* Magnéli phase V₅O₉: HSE energy of formation -2.7 eV per atom [experimental value: formation enthalpy = -3380.4 kJ/mol (298 K)]
* MgC2 in P42/mnm: r²SCAN energy of formation 0.3 eV per atom [experimental value: formation enthalpy = 0.304 eV/atom (298 K)]
* CsCl-type TbZn: GGA-PBEsol energy of formation -0.3 eV per atom
* SrMn₄O₈ in C2/m, monoclinic: r²SCAN energy of formation -2.3 eV per atom
* Zn₃BeTe₄ in P4̄3m, cubic: r²SCAN+rVV10 energy of formation -0.5 eV per atom
* Mg2Ga2Te5 in P-3m1: r²SCAN+rVV10 energy of formation -0.6 eV per atom
* Cs₂V₅O₁₃ in I4mm, tetragonal: r²SCAN energy of formation -2.6 eV per atom
* MgZn₂O₃ in Imm2, orthorhombic: r²SCAN+rVV10 energy of formation -2.1 eV per atom
* ScRh₂Pb in Fm3̄m, cubic: r²SCAN energy of formation -0.7 eV per atom
* Y₂Co₂Al in Immm, orthorhombic: r²SCAN energy of formation -0.3 eV per atom
* In2BiP in I-42d: HSE energy of formation -0.2 eV per atom
* beta-CsCoO₂: r²SCAN energy of formation -1.5 eV per atom
* BaPt2Sn2 in P21/m: r²SCAN energy of formation -0.9 eV per atom
* SrIr₂P₂ in P3₂21, trigonal: r²SCAN energy of formation -1.0 eV per atom
* modified spinel magnesium orthosilicate: r²SCAN energy of formation -3.0 eV per atom [experimental value: formation enthalpy = -2147 kJ/mol (powder, 298 K, drop-solution calorimetry)]
* Ti₆N₅ in C2/m, monoclinic: r²SCAN energy of formation -1.9 eV per atom
* Ba₂MgSeO₆ in Fm3̄m, cubic: r²SCAN energy of formation -2.2 eV per atom
* Sc₂GeTe in R3̄m, rhombohedral: r²SCAN energy of formation -1.2 eV per atom
* Sc₆Sb₅Se in C2/m, monoclinic: r²SCAN energy of formation -1.2 eV per atom
* PtTe5 in P2/m: r²SCAN energy of formation -0.2 eV per atom
* Mo3Ni3C in Fd-3m: r²SCAN energy of formation 0.0 eV per atom
* TiGeO4 in I41md: r²SCAN energy of formation -2.5 eV per atom
* CaRu₂GeN in Cmcm, orthorhombic: r²SCAN energy of formation -0.5 eV per atom
* PdSeI in P42/mmc: optB86b-vdW energy of formation -0.3 eV per atom